{"compound": "tetragonal Mn2As", "space_group": "P4/nmm", "method": "r2SCAN", "remark": "the magnetic order is undecided", "net magnetization [μB/atom]": 0.00}
{"compound": "WMoS4", "space_group": "P-6m2", "experimental value": "WMoS4 (alloy, P63/mmc): band gap = 1.4 eV (photoluminescence at ambient conditions)", "method": "DD-r2SCANH with spin-orbit coupling", "theoretical band gap [eV]": 1.35}
{"compound": "monoclinic Zn2MgSe3", "space_group": "Cc", "method": "r2SCAN", "mass per unit volume [g/cm3]": 4.55, "E_hull (compound itself excluded from the hull) [meV/atom]": 12, "cohesive energy (E_coh) [eV/atom]": 3.08}
{"compound": "Tc3N", "space_group": "P63/mmc", "method": "r2SCAN", "volume per atom [Å^3/atom]": 11.9}
{"compound": "cubic In4Na16SiTe12", "space_group": "I23", "method": "HSE06", "theoretical smallest valence-to-conduction band separation at the same k-point [eV]": 2.02, "mass per unit volume [g/cm3]": 3.95, "E_hull (compound itself excluded from the hull) [meV/atom]": 50}
{"compound": "orthorhombic WLaB4", "space_group": "Pbam", "method": "HSE06", "theoretical band gap [eV]": 0.14}
{"compound": "rhombohedral Ga4CdON4", "space_group": "R3m", "system": "temperature: 300", "method": "r2SCAN", "highest principal lattice thermal conductivity (LTC) at 300 K from an r2SCAN phonon BTE calculation [W/m-K]": 45.28, "direction-averaged phonon thermal conductivity of the isotopically pure crystal at 300 K from the Boltzmann transport equation with r2SCAN [W/m-K]": 38.19, "four-phonon contribution to the total scattering rate of heat-carrying phonons at 300 K (BTE, r2SCAN) [%]": 8.8, "phonon mean-free-path at a normalised accumulated thermal conductivity of 0.5 at 300 K (Peierls–Boltzmann equation, r²SCAN) [nm]": 56.9, "lattice thermal conductivity along the a axis at 300 K from the Boltzmann transport equation with r2SCAN [W/m-K]": 45.28, "b-axis κ_l at T = 300 K obtained by solving the BTE with the r²SCAN functional [W/m-K]": 45.28}
{"compound": "orthorhombic SnBrF", "space_group": "Pnma", "method": "r2SCAN", "mass per unit volume [g/cm3]": 4.70, "E_hull (compound itself excluded from the hull) [meV/atom]": -2, "cohesive energy (E_coh) [eV/atom]": 3.46}
{"compound": "GaSiCN", "space_group": "R3m", "method": "r2SCANh", "enthalpy of formation [eV/atom]": -0.54}
{"compound": "cubic GaZnLi2", "space_group": "P-43m", "method": "r2SCAN, from the optical spectrum", "Drude plasma frequency [eV]": 6.05}
{"compound": "Zn2SnAs2I2", "space_group": "P-4m2", "system": "temperature: 600, bands: hse06, carriers: electrons, doping: 19", "method": "strained cells' levels (r2SCAN, without spin-orbit coupling)", "electron deformation potential [eV]": 3.0}
{"compound": "orthorhombic V3Nb5Ba2O11N", "space_group": "Amm2", "method": "r2SCAN", "enthalpy of formation [eV/atom]": -2.55}
{"compound": "orthorhombic Zn2AsP", "space_group": "Pca21", "method": "r2SCAN", "volume per atom [Å^3/atom]": 18.3}
{"compound": "LiPd2Ag2", "space_group": "P63/mmc", "method": "PBEsol", "volume per atom [Å^3/atom]": 15.0}
{"compound": "hexagonal PbPd", "space_group": "P63/mmc", "method": "r2SCAN", "net magnetization [μB/atom]": 0.00}
{"compound": "tetragonal HfIn2CdN4", "space_group": "I-42m", "method": "r2SCAN", "mass per unit volume [g/cm3]": 7.70, "E_hull (compound itself excluded from the hull) [meV/atom]": 113, "cohesive energy (E_coh) [eV/atom]": 4.41}
{"compound": "tetragonal Ti4ScN5", "space_group": "I4/mmm", "method": "r2SCAN", "room-temperature resistivity [micro-ohm cm]": 23.7}
{"compound": "rhombohedral Cd2LaNaTe2S2", "space_group": "R-3m", "method": "r2SCAN+rVV10", "mass per unit volume [g/cm3]": 4.84, "E_hull (compound itself excluded from the hull) [meV/atom]": 47, "cohesive energy (E_coh) [eV/atom]": 3.67}
{"compound": "cubic Tc2Sc", "space_group": "Fd-3m", "method": "r2SCAN", "enthalpy of formation [eV/atom]": -0.29}
{"compound": "orthorhombic ThBi2O4F2", "space_group": "Cmcm", "method": "HSE06", "volume per atom [Å^3/atom]": 15.1}
{"compound": "orthorhombic Al2Cr3Ge4", "space_group": "Fdd2", "system": "double counting: fixed, bands: r2scan, kelvin: 600", "method": "r2SCAN+DMFT at 600 K with a fixed double counting, paramagnetic, with an assumed rate for phonons", "DMFT-calculated specific electrical resistance at 600 K [micro-ohm cm]": 272}
{"compound": "Nb3As2Te2", "space_group": "R-3m", "method": "anisotropic Eliashberg theory in r2SCAN", "r2SCAN superconducting critical temperature from the anisotropic Eliashberg equations [K]": 5.3}
{"compound": "Cs2RbTaO4", "space_group": "R-3", "system": "(11-20) surface", "method": "r2SCAN", "E_surf [J/m2]": 0.23}
{"compound": "monoclinic Ta5Ti7C9 (001)", "space_group": "Cm", "method": "r2SCAN", "E_surf [J/m2]": 2.99}